## Ga1 In1 Sc3 Zr1 (P3m1, #156)
DFT-PBE results
density: 5.248 g/cm³
mean distance to the nearest neighbour: 2.903 Å
lattice constant a: 4.937 Å
lattice constant c: 6.155 Å
mean distance from Sc to its 11 nearest neighbours: 3.140 Å
mean distance from Zr to its 11 nearest neighbours: 3.195 Å

## Mo1 S8 Ta3 (Cm, #8)
r2SCAN+rVV10 results
density of states within about 0.4 eV of the Fermi level: 0.464 states/eV per atom

## In3 S1 Se2, sheet
DFT-PBEsol results
remark: doubtful
electron affinity: 4.61 eV

## Ag1 In1 Na1 Y1 (P4mm, #99), (110) face, 10.3 Å thin film
DFT (LDA) results
remark: doubtful: it includes the strain energy of another functional's geometry
surface energy: 0.85 J/m2

## IrRhAl2 (P4/mmm), (110) surface, 8.4 Å film
DFT-PBEsol results
work function: 5.04 eV

## Ga2 Se3 (P6122, #178), (0001) face, 16.0 Å thin film
HSE06@PBE results
theoretical smallest direct gap: 1.881 eV
measured: bulk Ga2 Se3 (α, sphalerite, F-43m): smallest direct gap = 2.1 eV

## La1 O8 Ta2 Y1 (C2, #5), neutral Y on the Ta site (site 1 of 2), supercell size: 24 atoms
RPBE results
net spin moment of the cell: 2 μB
largest spin moment on one atom: 0.534 μB

## Cd1 S1 Se1 Zn1 (P3m1, #156), (11-20) face, 8.0 Å thin film
HSE06@PBE results
theoretical smallest direct gap: 2.792 eV
measured: Cd0.5Zn0.5S0.5Se0.5 (wurtzite, P63mc): band gap = 2.45 eV (film, 300 K, optical transmission)